At the rSCAN level, ZrS2 (I41/amd) (remark: doubtful: it includes the strain energy of another functional's geometry) shows a relative energy vs. the P42/nmc polymorph of -129.4 meV atom⁻¹. At the GGA-PBEsol level, CaB6 (Pm-3m) shows a Voigt–Reuss–Hill shear modulus of 84.24 GPa, a Young's modulus (Voigt–Reuss–Hill average) of 213.6 GPa, an elastic tensor component C11 of 440.8 GPa, an elastic tensor component C12 of 9.39 GPa, an elastic tensor component C44 of 39.41 GPa and a Voigt-Reuss-Hill Poisson ratio ν_VRH of 0.268. In experiments on CaB6 (Pm-3m), the Young's modulus is 451.11 GPa (293 K). According to GGA-PBE, B2 HfPt (Pm-3m) has a volume of 18 Å3/atom. Experimentally, it has a volume of 16.85 Å³/atom (diffraction). At the GGA-PBEsol level, Fe3Ag (Pm-3m) shows a volume of 13 Å3/atom. According to PW91, alpha-Ta2C (P-3m1) (biaxially strained by -2% in the (0001) plane) has a density of electronic states g(E) within roughly 0.2 eV on either side of the Fermi level of 0.225 states/eV per atom, an energy relative to the unstrained structure of 20.07 meV atom⁻¹ and an average in-plane normal stress (+ tensile, − compressive) of -11.93 GPa. According to GGA-PBEsol, Pb2ZrTiO6 (I4mm) (biaxially strained by +0.75% in the (001) plane) has an energy relative to the unstrained structure of 0.985 meV atom⁻¹ and an average in-plane normal stress (+ tensile, − compressive) of 1.760 GPa. At the Stillinger-Weber (force field) level, ZnS (P3m1) (-3.6% biaxial strain in the (0001) plane) shows a volume of 19 Å3/atom. Experiment gives unstrained ZnS (16-layer polytype, P63mc) a volume of 19.78 Å³/atom (diffraction). According to r²SCAN, Ga4C (P-43m) (at 6 GPa) has a density of electronic states g(E) within roughly 0.2 eV on either side of the Fermi level of 0.294 states/eV per atom.